Compound; Space group; System; measured; Method; Remark; Result
Ir2CoLa6Ba3; P-31m; -; -; MACE-MPA-0 (machine-learned potential); -; "isotropic shear modulus μ (Hill approximation) 10.58 GPa; VRH Young's modulus 27.65 GPa; elastic stiffness c11 48.28 GPa; elastic stiffness c12 22.35 GPa; elastic stiffness c13 13.53 GPa; elastic stiffness c33 29.69 GPa"
Rh2SrSiGe; I4mm; -; -; PET-MAD-S 1.6 (machine-learned potential); -; "isotropic shear modulus μ (Hill approximation) 62.96 GPa; VRH Young's modulus 150.4 GPa; ΔE relative to Cm -2.47 meV per atom; Poisson's ratio from the Hill-averaged bulk and shear moduli 0.194; vL (polycrystal) 4.864 km s⁻¹; shear sound speed (polycrystalline) 2.996 km s⁻¹"
TiGeO4; I-4; fixed SiGeO4 cell; -; MACE-MPA-0 (machine-learned potential); -; "isotropic shear modulus μ (Hill approximation) 9.15 GPa; VRH Young's modulus 24.77 GPa; elastic stiffness c11 51.16 GPa; elastic stiffness c12 3.78 GPa; elastic stiffness c13 27.13 GPa; elastic stiffness c33 40.34 GPa"
Cs2RhCl4IBr; I4mm; -; -; MACE-MPA-0 (machine-learned potential); doubtful: it relaxed to a cell whose proportions differ from the given one's by over 8%; "isotropic shear modulus μ (Hill approximation) 4.48 GPa; VRH Young's modulus 11.54 GPa; elastic stiffness c11 19.84 GPa; elastic stiffness c12 5.97 GPa; elastic stiffness c13 5.63 GPa; elastic stiffness c33 10.81 GPa"
IrCeCa2; Cmcm; -; -; SevenNet-0 (machine-learned potential); -; "isotropic shear modulus μ (Hill approximation) 12.23 GPa; VRH Young's modulus 32.11 GPa; Poisson's ratio from the Hill-averaged bulk and shear moduli 0.313; vL (polycrystal) 2.836 km s⁻¹; shear sound speed (polycrystalline) 1.479 km s⁻¹; Debye characteristic temperature from elastic data 157.4 K"
Al2ZnSiN4; I-42m; -; -; PBEsol; -; "isotropic shear modulus μ (Hill approximation) 119.9 GPa; VRH Young's modulus 301.3 GPa; elastic stiffness c11 302.8 GPa; elastic stiffness c12 153.6 GPa; elastic stiffness c13 163.3 GPa"
RhLiCs2F6; P-3m1; -; -; LDA+U; -; "isotropic shear modulus μ (Hill approximation) 16.38 GPa; VRH Young's modulus 43.45 GPa; elastic stiffness c11 70.40 GPa; elastic stiffness c12 32.96 GPa; elastic stiffness c13 20.26 GPa"
wakefieldite (yttrium orthovanadate); -; -; Young's modulus = 133 GPa, C11 = 244.5 GPa (zircon, 300 K, ultrasonic), C12 = 48.9 GPa, C13 = 81.2 GPa; r2SCAN; -; "isotropic shear modulus μ (Hill approximation) 53.33 GPa; VRH Young's modulus 142.0 GPa; elastic stiffness c11 254.2 GPa; elastic stiffness c12 50.26 GPa; elastic stiffness c13 88.64 GPa"
VCa2O4; I4/mmm; -; -; PET-OMat-S (machine-learned potential); -; "isotropic shear modulus μ (Hill approximation) 66.36 GPa; VRH Young's modulus 170.2 GPa; elastic stiffness c11 200.1 GPa; elastic stiffness c12 57.20 GPa; elastic stiffness c13 108.9 GPa; elastic stiffness c33 262.6 GPa"
Be2Mg3Se2Te3; Imm2; -; -; MACE-MPA-0 (machine-learned potential); -; "isotropic shear modulus μ (Hill approximation) 16.54 GPa; VRH Young's modulus 44.55 GPa; Poisson's ratio from the Hill-averaged bulk and shear moduli 0.347; vL (polycrystal) 4.234 km s⁻¹; shear sound speed (polycrystalline) 2.051 km s⁻¹; Debye characteristic temperature from elastic data 229.7 K"
V2Mo; P63/mmc; -; -; SevenNet-0 (machine-learned potential); -; "isotropic shear modulus μ (Hill approximation) 25.86 GPa; VRH Young's modulus 74.64 GPa; elastic stiffness c11 242.0 GPa; elastic stiffness c12 201.4 GPa; elastic stiffness c13 206.7 GPa; elastic stiffness c33 258.7 GPa"
C10H4F2O2S; Pnma; -; -; r2SCAN+D3(BJ); -; "isotropic shear modulus μ (Hill approximation) 5.08 GPa; VRH Young's modulus 13.40 GPa; Poisson's ratio from the Hill-averaged bulk and shear moduli 0.318"